formula & space group & case & functional & result & measured \\
\hline
Cs3La3Si2Cl4 & Cc & - & LDA & hole mass (harmonic mean over directions) 1.863 m_e & - \\
Hf$_{2}$ZrSnO$_{8}$ & Cmmm, #65 & at a pressure of 1.5 GPa & PBE & longest distance from Zr to its first shell of neighbours 2.116 Å; change in volume -0.756 % & - \\
W$_{5}$Mo$_{3}$ & P2, #3 & - & EAM (force field) & bulk modulus 298 GPa & - \\
Pt$_{2}$Ni$_{2}$SiGe$_{3}$ & Pm, #6 & uniaxial strain ε = +1% along [001] & PBEsol & lattice constant a 5.370 Å; lattice constant b 3.549 Å; lattice constant c 6.044 Å; density 10.86 g/cm³; mean distance to the nearest neighbour 2.375 Å; shortest distance from Pt to its first shell of neighbours 2.410 Å & - \\
wurtzite InP & - & - & PBEsol & volume 25.3 Å³/atom & InP (F-43m): volume 25.41 Å³/atom (diffraction) \\
BaSrTi2O6 & Fm-3m & -3% biaxial strain in the (001) plane & PET-OMAD-S (machine-learned potential) & volume 11.7 Å³/atom & - \\
CdSiNCl & P3m1, #156 & - & rev-vdW-DF2 & density of states within about 0.2 eV of the Fermi level 0.282 states/eV per atom & - \\
TaNbCN & P3m1, #156 & - & PET-MAD-S 1.6 (machine-learned potential) & formation energy -0.53 eV/atom & - \\